SrPb$_3$O$_4$ (Cmmm, orthorhombic) was studied in r²SCAN, where its cell volume per atom equals 18 Å3/atom.
TaTi$_2$Ge$_6$ (C222, orthorhombic) was studied in PET-OMAD-S (machine-learned potential), where its cell volume per atom equals 16 Å3/atom.
Pd$_2$Se$_3$ (R$\bar{3}$c, rhombohedral) was studied in PET-OMat-S (machine-learned potential), where its cell volume per atom equals 21 Å3/atom.
Within SevenNet-0 (machine-learned potential), Rh$_3$BSn (P4/mbm, tetragonal) is found to have a cell volume per atom of 14 Å3/atom.
PtIrGeSi3 (Cm) was studied in r²SCAN, where its cell volume per atom equals 16 Å3/atom.
AuAgMg$_4$Ba$_2$Si$_2$ (Amm2, orthorhombic) was studied in PET-MAD-S 1.6 (machine-learned potential), where its cell volume per atom equals 25 Å3/atom.
Within PET-OMat-S (machine-learned potential), AlCo$_2$Si$_2$ (C2/m, monoclinic) is found to have a cell volume per atom of 12 Å3/atom.
NiIr$_2$Ti$_3$Si$_3$ (P$\bar{6}$2m, hexagonal) was studied in HSE, where its cell volume per atom equals 14 Å3/atom.
Ca$_5$N$_2$Se$_2$ (C2/m, monoclinic) was studied in vdW-DF3-opt2, where its cell volume per atom equals 21 Å3/atom.
Within r2SCAN+rVV10, SnB$_2$O$_3$F$_2$ (P31m, trigonal) is found to have a cell volume per atom of 10 Å3/atom.
Within GGA-PBEsol, Li$_4$Si$_2$Se$_3$S$_3$ (P1, triclinic) is found to have a cell volume per atom of 21 Å3/atom.
Cd2HgS2Se (Cmc21) was studied in GGA-PBEsol, where its cell volume per atom equals 26 Å3/atom.
Hg$_3$Ce (P6$_3$/mmc, hexagonal) was studied in GGA-PBEsol, where its cell volume per atom equals 24 Å3/atom.
Within GGA-PBEsol, Al$_2$Co$_{16}$Nb$_5$Ti (Fmmm, orthorhombic) is found to have a cell volume per atom of 12 Å3/atom.
Within HSE06+D3(BJ), Hf3ZrSe8 (R-3m) is found to have a cell volume per atom of 24 Å3/atom.
Within GGA-PBEsol, ZnBa (Pm$\bar{3}$m, cubic) is found to have a cell volume per atom of 32 Å3/atom.
Within r2SCAN+SOC, Ti$_2$HfC (Cmmm, orthorhombic) is found to have a cell volume per atom of 16 Å3/atom.
Within GGA-PBEsol, AgYSTe (P2$_1$, monoclinic) is found to have a cell volume per atom of 25 Å3/atom.
GaBiO$_3$ (P2$_1$/c, monoclinic) was studied in r2SCAN+rVV10, where its cell volume per atom equals 14 Å3/atom.
In$_{12}$SeS$_3$ (R$\bar{3}$m, rhombohedral) was studied in HSE, where its cell volume per atom equals 26 Å3/atom.
NbW2 (Cmmm) was studied in GGA-PBEsol, where its cell volume per atom equals 16 Å3/atom.
Within SCAN, NiBe$_3$Mg$_3$O$_8$ (C2/m, monoclinic) is found to have a cell volume per atom of 8 Å3/atom.
Au$_8$Co (I4/mmm, tetragonal) was studied in EAM (force field) (remark: not the ground state), where its cell volume per atom equals 16 Å3/atom.
Sb$_2$SnTeSe$_4$ (P1, triclinic) was studied in r2SCAN+D3(BJ), where its cell volume per atom equals 34 Å3/atom.
Within GGA-PBEsol, Nb2Co7 (C2/m) is found to have a cell volume per atom of 12 Å3/atom.
AlGa$_4$InN$_3$As$_3$ (P3, trigonal) was studied in r²SCAN, where its cell volume per atom equals 17 Å3/atom.
wurtz-stannite CdAg$_2$GeS$_4$ was studied in HSE, where its cell volume per atom equals 23 Å3/atom.
Ta$_2$Ti$_3$Zr$_3$N$_2$ (Fmmm, orthorhombic) was studied in r2SCAN+SOC, where its cell volume per atom equals 16 Å3/atom.
NaFeF3 (Pnma) was studied in GGA-PBEsol, where its cell volume per atom equals 12 Å3/atom. As measured, NaFeF3 (Cmcm) has a volume of 11.95 Å³/atom (300 K, diffraction).
Within PET-OMAD-S (machine-learned potential), Hf3C2N (P-3m1) is found to have a cell volume per atom of 12 Å3/atom.
Cs2TaBr2Cl2I2 (Fmmm) was studied in r2SCAN-L, where its cell volume per atom equals 37 Å3/atom.
Within GGA-PBEsol, Zr4Pd2BiSb5 (I-42m) is found to have a cell volume per atom of 22 Å3/atom.